Calculated properties

We ran PBE+D3(BJ) on trigonal Se1 Ta1 Te1 in P3m1 and found that its density is 9.249 g/cc, its average nearest-neighbor distance ⟨dNN⟩ is 2.675 Å, its length of lattice vector a is 3.524 Å, its unit-cell edge length c is 25.87 Å and its average Ta-site bond length (6 nearest neighbors) is 2.692 Å.

When HfZr3O8 in Immm is calculated with DFT (PBE), the density is 6.169 g/cc, the average nearest-neighbor distance ⟨dNN⟩ is 2.109 Å, the length of lattice vector a is 6.515 Å, the lattice parameter b is 6.920 Å, the unit-cell edge length c is 6.928 Å and the average Zr-site bond length (6 nearest neighbors) is 2.116 Å.

When trigonal C1 Hf1 N5 Nb5 in P3m1 (under an applied pressure of 8 GPa) is calculated with MACE-MPA-0 (machine-learned potential), the cell volume per atom is 10.9 Å³/atom.

When hexagonal manganese telluride in P63/mmc (biaxial ε∥ = +1.2%, (0001) plane) is calculated with DFT (PBEsol), the Fermi velocity averaged over the Fermi surface is 3.260 10⁵ m/s, the max. atomic spin moment ms is 3.621 μB, the strain-induced change in total energy is 0.845 meV/atom and the average in-plane stress (tensile positive) is 0.833 GPa. As measured, MnTe (P63/mmc) has an ordered moment of 4.62 μB (for Mn, at 2 K, by neutron diffraction, on a single crystal).

When orthorhombic Ge1 Ni1 Pt1 Si1 in Pmn21 is calculated with DFT (PBEsol) (remark: doubtful: it includes the strain energy of another functional's geometry), the E_form is -0.51 eV atom⁻¹.

When CaTiO3 in Amm2 is calculated with DFT (PBEsol), the cell volume per atom is 11.5 Å³/atom. Experimentally, CaTiO3 (Pnma) has a volume of 11.17 Å³/atom (298 K, diffraction).

We ran TPSS on cubic palladium diselenide in Pa-3 (biaxial ε∥ = -0.75%, (110) plane) and found that its mean density of states in a window of roughly ±0.4 eV centred on EF is 0.583 states/eV per atom.

We ran r²SCAN+rVV10 on tetragonal Si4 V1 W1 in P4/mmm and found that its computed VBM–CBM gap is 0.00 eV.

We ran r²SCANh on Na2AgAl3O6 in C2/c and found that its computed VBM–CBM gap is 3.63 eV.

When InAu7O4 in C2/m is calculated with DFT (PBE), the incompressibility is 66 GPa.

We ran PBE+D3(BJ) on hexagonal ordered GaTe0.5S0.5 in P-6m2 (biaxial ε∥ = +1.5%, (0001) plane) and found that its cell volume per atom is 26.1 Å³/atom.

When CaFe2Si2O8 in P-3c1 is calculated with PBE+U, the computed band gap on the k-point mesh, which may exceed the true gap (0 if below 0.1 eV) is 3.10 eV.